Ba2MgB6O12 (space group R-3) by HSE06 -> mean atomic volume 11.6 Å3/atom; vs expt.: volume = 11.57 Å³/atom (293 K, diffraction)
Pb2Te3 (space group C2/c) by r2SCAN+rVV10 -> theoretical density 7.78 g cm⁻³, decomposition energy ΔEd (compound minus competing phases) 78 meV/atom, cohesive energy 3.06 eV/atom
SrYCuTe3 (strontium yttrium copper telluride) (space group #62) by r2SCAN+rVV10 -> magnetic moment 0.00 Bohr magnetons per atom
F6 Si1 Sr1 (space group #148) by HSEsol -> theoretical direct band gap 9.63 eV, theoretical density 3.01 g cm⁻³, decomposition energy ΔEd (compound minus competing phases) 7 meV/atom
BiPd2Te2 (space group P63/mmc) by r2SCAN+rVV10 -> theoretical bandgap 0.00 eV
Pt5Ge2 (platinum germanide) (space group #123) by r²SCAN -> magnetic moment 0.00 Bohr magnetons per atom
RbZn2Sb2 (space group I4/mmm), (001) surface by RPA, on RPBE's structures (remark: relaxed again to a volume 10% larger than its try's) -> adsorption energy of CO in the random phase approximation -0.07 eV
Ba1 O6 Sn1 Sr1 Zr1 (space group #216) by r2SCAN+rVV10 -> E_form -3.11 eV/atom
β-ZrSi, point defect N_{i} by r²SCAN -> N binding energy (one added atom) -0.37 eV, relaxation volume of one N interstitial 8.4 Å^3, ΔM_tot of the cell on adding one N atom 0.00 μ_B
O32 Si7 Sr16 Zr1 (space group #1), without spin polarization by r2SCAN0 -> E_form -3.31 eV/atom
Cu3 Se1 Te2 (space group #44) by r2SCAN+rVV10 -> shear modulus 9 GPa, Young's modulus E 26 GPa
ScGe (scandium germanide) (space group #63), (1 0 1) slab by r²SCAN -> γ_surf 1.09 J/m2